Computed values

BaCu2O2 [No. 141] / MACE-MPA-0 (machine-learned potential) / cell volume per atom 16.9 Å^3/atom; vs lab value: volume = 16.48 Å³/atom (diffraction)
Ti6N [P-31m] / r2SCAN / cell volume per atom 15.4 Å^3/atom
Pb10Mg2Te3Se6S3 [I4/mmm] / HSE06 / cell volume per atom 29.0 Å^3/atom
Ca2Au2PSb [No. 156] / PET-OMat-S (machine-learned potential) / cell volume per atom 23.7 Å^3/atom